Calculated properties

Task: estimate the r²SCAN+D3(BJ) result for InBAsSb (R3m).
Answer: near-Fermi-level density of states (DOS, window half-width ≈ 0.2 eV) 0.338 states/eV per atom and average electron speed at the Fermi level 8.153 10⁵ m/s

When ScPO4 (I41/amd) at ambient pressure is measured, the optical gap is 7.5 eV (powder, exciton peak in VUV luminescence excitation spectrum).
Task: estimate the DFT-HSE06 result for scandium orthophosphate (P3_121, trigonal) (under 15 GPa).
Answer: calculated bandgap energy 5.40 eV